First-principles data

We ran PET-OMat-S (machine-learned potential) on HfNiCuAl (space group P-3m1) and found that its C44 is 63.37 GPa, its highest Gamma-point phonon wavenumber of the calculated cell is 334.6 cm⁻¹, its VRH Poisson's ratio is 0.294, its polycrystalline longitudinal sound velocity is 4.973 km/s, its transverse sound velocity v$_{t}$ of the polycrystalline aggregate is 2.688 km/s and its Debye temperature from elastic constants is 363.8 K.
We ran DFT-r2SCAN on HfVNi$_{2}$Ge$_{2}$ (space group No. 25) (superlattice with 1/1 periodicity) and found that its ΔE$_{f}$ is -0.44 eV per atom.
We ran DFT-HSE06 on C15 TaV$_{2}$ (space group No. 227) and found that its cell volume per atom is 14.8 Å³ per atom. Experiment gives it a volume of 15.29 Å³/atom (diffraction).
When MnCdSe$_{2}$ (space group No. 164) (superlattice with 1/1 periodicity) is calculated with DFT-PBEsol, the volumetric mass density is 6.460 g cm⁻³, the average nearest-neighbor distance is 2.723 Å, the length of lattice vector a is 3.884 Å, the unit-cell parameter c is 6.400 Å, the mean interatomic distance between cadmium and its 6 nearest neighbouring atoms is 2.823 Å and the mean interatomic distance between manganese and its 6 nearest neighbouring atoms is 2.689 Å.
When ordered Cd$_{0.5}$Hg$_{0.5}$CN$_{2}$ (space group No. 166) (superlattice with 1/1 periodicity) is calculated with DFT-r2SCAN, the cell volume per atom is 13.7 Å³ per atom.
When FeCoC (space group No. 18) (superlattice with 2/2 periodicity) is calculated with DFT-r2SCAN, the net magnetization is 0.71 Bohr magnetons per atom.
When Pt2CoNi2Al3 (space group R3m) is calculated with DFT-HSE06, the mean density of states in a window of roughly ±0.4 eV centred on E$_{F}$ is 0.261 states/eV per atom, the near-E$_{F}$ spin polarization is -6.58 % and the maximum local spin moment is 2.334 μB.
We ran r²SCAN+SOC on ordered Hf$_{0.5}$Zr$_{0.5}$CuGa (space group No. 187) (superlattice with 2/2 periodicity) and found that its cell volume per atom is 16.2 Å³ per atom.
When TaNbPt (space group Fmmm) is calculated with DFT-HSE06, the calculated energy band gap is 0.00 eV.
When Na2ZnFeF6 (space group C2/m) (1 + 1 superlattice) is calculated with PBEsol+DMFT, the largest persistent d-electron local moment in the paramagnet is 3.917 μB and the largest instantaneous d-electron local moment is 3.927 μB.
When Co2Zn2SnGe (space group Cm) (2 + 2 superlattice) is calculated with MACE-MPA-0 (machine-learned potential), the cell volume per atom is 15.9 Å³ per atom.
We ran DFT-PBEsol on ordered BaMg$_{2}$Zn$_{0.5}$Cd$_{0.5}$Au (space group No. 99) (superlattice with 2/2 periodicity) and found that its cell volume per atom is 25.5 Å³ per atom.
When VPdPt (space group No. 59) (superlattice with 2/2 periodicity) is calculated with HSEsol+SOC, the calculated energy band gap is 0.00 eV.
We ran rev-vdW-DF2 on a free-standing 2D crystal of CdBr$_{2}$ (double layer, interlayer rotation 180°, Br at the Cd top site) and found that its calculated energy band gap is 2.92 eV.
We ran MACE-MPA-0 (machine-learned potential) on CoNi (space group No. 129) and found that its cell volume per atom is 10.9 Å³ per atom.
When Mo$_{2}$CoNi (space group No. 139) is calculated with DFT-PBEsol, the C44 is 174.2 GPa and the VRH Poisson's ratio is 0.306.